Compound; Space group; System; Theory; Remark; Result; observed
monoclinic O3 Pb1 Zr1; No. 11; -; BLYP; -; average volume per atom 15.4 Å^3/atom; O3 Pb1 Zr1 (Pbam): volume 14.27 Å³/atom (100 K, diffraction)
hexagonal Cd1 Pb1 S1 Se1; No. 186; fixed HgCdSSe cell; DFT (LDA); -; lowest Γ-point phonon frequency excluding acoustic modes (imaginary reported as negative) -36.72 cm-1; -
cubic Al2 Pd1; No. 225; (001) in-plane biaxial strain of +3.6%; DFT-HSE06; -; average volume per atom 17.7 Å^3/atom; -
monoclinic ordered PtGe₀.₅Si₀.₅; No. 8; -; DFT-PBEsol; -; formation enthalpy -0.50 eV/atom; -
tetragonal Cs2 Hg1 Sn1 Te4; No. 121; -; DFT (LDA); -; average volume per atom 35.8 Å^3/atom; -
rhombohedral As2 Ba4 Br1 H1; No. 166; (0001) in-plane biaxial strain of +3%; DFT-PBEsol; -; average volume per atom 33.1 Å^3/atom; -
tetragonal Co4 Ni5; No. 139; -; DFT-PBEsol; -; average volume per atom 10.4 Å^3/atom; -
α-Mg₂C₃; -; +4.5% shear deformation between [001] and [010]; DFT-PBEsol; -; "lowest Γ-point phonon frequency excluding acoustic modes (imaginary reported as negative) 100.7 cm-1; average ε_∞ 5.613; long-wavelength index of refraction (isotropic average) 2.369"; -
Cu4Fe2SiGeS8; Pm; -; r2SCAN+rVV10; -; average volume per atom 18.0 Å^3/atom; -
rhombohedral Al1 B1 Ga3 P5; No. 160; -; DFT-PBEsol; -; average volume per atom 18.5 Å^3/atom; -
monoclinic Gd2 O7 Si2; No. 12; 10 GPa; PET-OMat-S (machine-learned potential); without LO-TO splitting; highest optical phonon frequency at Γ 1069 cm-1; -
Si2CN4; Aea2; -; optB88-vdW; -; formation enthalpy -0.72 eV/atom; -
Ta3InB; Pm-3m; -; optB88-vdW; -; density of states within about 0.2 eV of the Fermi energy 1.048 states/eV per atom; -
CsKH2; R3m; -; DFT-r2SCAN; -; average volume per atom 26.9 Å^3/atom; -
tetragonal Ag4 Ga1 Mg1 Zn2; No. 123; -; DFT-PBEsol; without LO-TO splitting; highest optical phonon frequency at Γ 254 cm-1; -
monoclinic Bi1 Br2 Ca4 P1; No. 10; -; DFT-PBEsol; -; average volume per atom 29.0 Å^3/atom; -
trigonal Al2 As1 Ga2 N3; No. 156; +3% biaxial (0001) strain at constant perpendicular cell length; DFT-r2SCAN; -; "density of states within about 0.2 eV of the Fermi energy 0.080 states/eV per atom; strain energy 22.86 meV atom⁻¹; mean in-plane stress σ_∥ (positive = tensile) 8.850 GPa"; -
CaPdZnGe; R3m; -; DFT-r2SCAN; -; ρ(300 K) 37.2 μΩ cm; -
monoclinic Al1 Cu2 Ir1; No. 10; -; DFT-HSE06; doubtful: it includes the strain energy of another functional's geometry; formation enthalpy -0.39 eV/atom; -
RhCo3Zn4; P4/mmm; -; DFT-HSE06; doubtful: the cell isn't fully relaxed; computed bandgap 0.00 eV; -
tetragonal ordered Fe₂Sb₀.₇₅As₀.₂₅; No. 107; -; DFT-r2SCAN; -; "D_calc 7.761 g/cc; avg. NN distance r_NN 2.528 Å; a-axis lattice constant 5.627 Å; lattice constant c 11.99 Å; As–neighbour distance averaged over the 9 closest atoms 2.704 Å; Sb–neighbour distance averaged over the 9 closest atoms 2.758 Å"; -
orthorhombic ordered GdP₀.₇₅Sb₀.₂₅; No. 65; -; DFT-r2SCAN; -; "density of states within about 0.2 eV of the Fermi energy 0.077 states/eV per atom; spin polarization P close to the Fermi level 55.17 %; Hill-averaged shear modulus G_H 52.79 GPa; Young's modulus E in the Hill approximation 129.3 GPa; maximum atom-resolved spin moment 7.042 μ_B; isotropic Poisson ratio (VRH) 0.224"; -
monoclinic Au2 Ge1 Hg1 S2 Te2; No. 5; fixed Ag₂HgGeS₂Te₂ cell; DFT-HSE06; -; computed bandgap 1.58 eV; -
monoclinic Ag1 Au2 K1 Se2; No. 12; -; DFT-PBEsol; -; "lowest Γ-point phonon frequency excluding acoustic modes (imaginary reported as negative) 42.85 cm-1; average ε_∞ 7.257; long-wavelength index of refraction (isotropic average) 2.694"; -